InMgTe2I in No. 10
functional: DFT-PBEsol
theoretical E_gap: 0.00 eV

NbIrS4, isolated sheet
functional: DFT-HSE06
theoretical E_gap: 1.04 eV

MnCoFe2 in C2/m, +3.38% shear strain between [100] and [010]
functional: DFT (LDA)
theoretical E_gap: 0.00 eV

ordered Sn0.25Ge0.25Si0.5O2 in No. 6
functional: vdW-DF-cx
theoretical E_gap: 2.11 eV

3C-silver, pressurized to 6 GPa
functional: SCC-DFTB (tight binding)
theoretical E_gap: 0.00 eV
lab value: Ag (Fm-3m) at ambient pressure: band gap = 0 eV (a metal, no gap)

ordered Hf0.5Ti0.5O2 in No. 115
functional: GW (G0W0 from PBE)
theoretical E_gap: 3.89 eV
lab value: Hf0.5Ti0.5O2 (orthorhombic, Pbcn): optical gap = 3.42 eV (film, as deposited, indirect allowed transition, XPS Hf:Ti 0.48:0.52, optical absorption)

calcium hydride iodide in No. 194
functional: GW (G0W0 from PBE)
theoretical E_gap: 4.35 eV

Ti2HfCN2 in No. 164
functional: DFT-PBE
theoretical E_gap: 0.00 eV

InGa5N6 in No. 164
functional: DFT-PBEsol
theoretical E_gap: 0.62 eV

PtCo6Fe in No. 123
functional: DFT-PBE
theoretical E_gap: 0.00 eV

NaCl-type calcium selenide
functional: rev-vdW-DF2
theoretical E_gap: 1.95 eV
lab value: band gap = 3.85 eV (NaCl structure, 2 K, indirect, X-Gamma)

Re2AuNaO8 in No. 82
functional: DFT-HSE06
theoretical E_gap: 2.46 eV